Simulation summary

We ran DFT-r2SCAN on the orthorhombic Pb3SSe2 (001) surface (Immm) (12.8 Å slab) and found that its average nearest-neighbor distance is 2.852 angstrom, its film thickness (nucleus to nucleus) is 10.79 angstrom and its minimum distance between any two atoms is 2.774 angstrom.
When the neutral point defect Hf_Si in rhombohedral HfSiC2 (R3m) ((0001) biaxial strain ε = +2.25% (indexed on the ordered crystal's axes), 28 atoms per cell) is calculated with DFT-PBE, the mean radial shift ⟨Δr⟩ of the defect's first neighbours (negative if inward) is 0.200 angstrom and the maximum atomic displacement in the host lattice is 0.213 angstrom.
We ran DFT (LDA) on the point defect Te_I in orthorhombic SbSI (Pnma) (sublattice concentration 1/8) (remark: doubtful: it includes the strain energy of another functional's geometry) and found that its energy of substitution is 1.89 eV.
When the tetragonal LiScO2 (001) surface (P4_12_12) (8.2 Å slab) is calculated with MACE-MPA-0 (machine-learned potential), the surface energy σ is 1.19 J/m^2.
We ran DFT-PBEsol on MnP-type PtSi and found that its unit cell dimension a is 5.581 angstrom, its b lattice parameter is 3.606 angstrom, its c-axis lattice parameter is 5.911 angstrom, its crystallographic density D_x is 12.46 g/cc, its average nearest-neighbor distance is 2.421 angstrom and its minimum distance between any two atoms is 2.421 angstrom. Experimentally, it has a = 5.595, b = 3.603, c = 5.932 Å (diffraction, on the paper's own axes) and a density of 12.4 g/cm³ (orthorhombic, 298 K).
We ran DFT-r2SCAN on a (100)-oriented surface of byströmite (MgSb2O6) (7.1 Å slab) and found that its surface energy σ is 1.51 J/m^2.
When the rhombohedral Cd2HgZn2S5 (11-20) surface (R3m) (8.0 Å slab) is calculated with HSE03, the ionisation energy is 6.50 eV.
We ran DFT-PBE on tetragonal LuBiV2O8 (I-4) (remark: doubtful) and found that its effective mass of electrons is 2.38 m₀.
We ran DFT-PBEsol on the (11-20) surface of Pb2SSe (R-3m) (4.2 Å film) and found that its ionisation energy is 4.82 eV.
When the point defect I_Se (site 4 of 7) in monoclinic Sn4SSe7 (Pm) (sublattice concentration 1/14) is calculated with r²SCAN+D3(BJ), the unit cell dimension a is 6.632 angstrom, the b lattice parameter is 3.829 angstrom, the c-axis lattice parameter is 12.62 angstrom, the average bond length at the dopant site (3 nearest neighbors) is 3.047 angstrom and the relative change in mean atomic volume is 3.157 %.
We ran DFT-PBE on the (001) surface of CoB (Pnma) (7.8 Å film) (remark: doubtful: it includes the strain energy of another functional's geometry) and found that its surface energy σ is 3.26 J/m^2.
When the orthorhombic TiVW2N2 (100) surface (Imm2) (6.3 Å slab) is calculated with DFT-PBE, the average nearest-neighbor distance is 2.037 angstrom, the film thickness (nucleus to nucleus) is 4.626 angstrom and the minimum distance between any two atoms is 1.928 angstrom.
We ran DFT-PBE on the (10-10) surface of CoGe2 (P-3m1) (10.5 Å film) and found that its vacuum work function is 4.35 eV.
We ran DFT-PBE on the orthorhombic Na2Mg2SbAs (110) surface (Pmma) (9.0 Å slab) (remark: doubtful: it includes the strain energy of another functional's geometry) and found that its surface energy σ is 0.50 J/m^2.
We ran DFT-PBE on LaYGa2O6 (R32) and found that its effective mass of electrons is 0.49 m₀.
When the monoclinic Pb5SeTe4 (100) surface (C2/m) (19.8 Å slab) is calculated with DFT-HSE06, the calculated minimum direct energy gap is 1.248 eV.